r²SCAN predicts that monoclinic WSr2O5 (C2/c) has a ΔE_f of -2.91 eV per atom.

GGA-PBEsol predicts that tetragonal Ir3Ru3MoTi (P4mm) has a ΔE_f of -0.33 eV per atom.

HSE gives tetragonal InGa3Ba (I4mm) a ΔE_f of -0.45 eV per atom.

MACE-MPA-0 (machine-learned potential) gives tetragonal ZnAuSc2 (P4/mmm) a ΔE_f of -0.60 eV per atom.

MS-PBEl gives hexagonal GaAgMn (P63/mmc) (remark: doubtful: it includes the strain energy of another functional's geometry) a ΔE_f of -0.05 eV per atom.

LDA gives Hf2S3Te (P3m1) (remark: doubtful: it includes the strain energy of another functional's geometry) a ΔE_f of -1.46 eV per atom.

HSE predicts that trigonal SnTl2STe2 (P3m1) has a ΔE_f of -0.21 eV per atom.

PET-MAD-S 1.6 (machine-learned potential) predicts that hexagonal LaCsTe2 (P63/mmc) has a ΔE_f of -1.81 eV per atom.

r2SCAN+rVV10 gives MgZrFe4 (F-43m) a ΔE_f of -0.03 eV per atom.

LDA predicts that MgNiP (P4/nmm) has a ΔE_f of -0.57 eV per atom.

r2SCAN-L gives tetragonal CuTaMg2 (I4/mmm) a ΔE_f of 0.25 eV per atom.

r2SCAN+rVV10 predicts that tetragonal Mg2TaTi (P4/mmm) has a ΔE_f of 0.28 eV per atom.

LDA gives cubic GaPd2Zr (Fm-3m) a ΔE_f of -0.77 eV per atom.

r2SCAN+rVV10 predicts that 3R-molybdenum ditelluride (R3m) has a ΔE_f of -0.30 eV per atom. When MoTe2 (P21/m) is measured, the formation enthalpy is -84 kJ/mol, or -0.2902 eV/atom (powder, 298.15 K, quoted from O'Hare and Hope).

r2SCAN+SOC predicts that Cu2Sb (P4/nmm) has a ΔE_f of 0.03 eV per atom. As measured, Cu2Sb (P4/nmm) has a formation enthalpy of -2.74 kcal/mol (298 K).

r²SCAN gives K2GaH5 (P4/mmm) a ΔE_f of -0.18 eV per atom.

GGA-PBEsol predicts that monoclinic MoReTaP3 (Cm) has a ΔE_f of -0.67 eV per atom.

PET-OMAD-S (machine-learned potential) predicts that SnSi4 (C2/m) has a ΔE_f of 0.08 eV per atom.

LAK gives hexagonal Ga3Zn2La (P6/mmm) a ΔE_f of -0.36 eV per atom.

r2SCAN+D3(BJ) gives orthorhombic Al2In3P3Sb2 (Imm2) a ΔE_f of -0.35 eV per atom.

GGA-PBEsol predicts that orthorhombic SnBaLi2Te2Se2 (Fmm2) has a ΔE_f of -1.02 eV per atom.

GGA-PBEsol predicts that CsRbCaI4 (I4mm) has a ΔE_f of -1.74 eV per atom.

r2SCAN+D3(BJ) predicts that trigonal Cu2InPd3 (P-3m1) has a ΔE_f of -0.09 eV per atom.

LDA gives Pb4SeTe3 (Cmmm) a ΔE_f of -0.39 eV per atom.

GGA-PBEsol gives cubic SnNiPd2 (Fm-3m) a ΔE_f of -0.35 eV per atom.

GGA-PBEsol gives tetragonal CaHN (I4mm) a ΔE_f of -0.85 eV per atom.

SevenNet-0 (machine-learned potential) gives tetragonal AgZr2Y2 (I4/mmm) (remark: doubtful: it relaxed to a cell whose proportions differ from the given one's by over 8%) a ΔE_f of -0.06 eV per atom.

GGA-PBEsol gives tetragonal RbCs3N6I2 (P4) a ΔE_f of -0.71 eV per atom.

BEEF-vdW predicts that monoclinic SrBa5S2Se4 (C2/m) has a ΔE_f of -2.18 eV per atom.

RPA@r2SCAN gives monoclinic Al2GaBN4 (Pm) a ΔE_f of -1.07 eV per atom.

r²SCAN gives monoclinic PtBi3In6 (Cm) a ΔE_f of -0.12 eV per atom.

mBEEF predicts that orthorhombic In6Cu2YLa (Amm2) (remark: doubtful: it includes the strain energy of another functional's geometry) has a ΔE_f of -0.44 eV per atom.